{"formula": "UPTe", "sg": "P4/nmm", "xc": "AM05+U+SOC", "magnetic moment per atom [μB per atom]": 0.49, "experiment": "UPTe (I4/mmm): saturation moment per atom 0.4567 μB (5 K, spontaneous moment from easy-axis magnetisation)"}
{"formula": "V4SiSe8", "sg": "F-43m", "xc": "PBEsol", "magnetic moment per atom [μB per atom]": 0.31}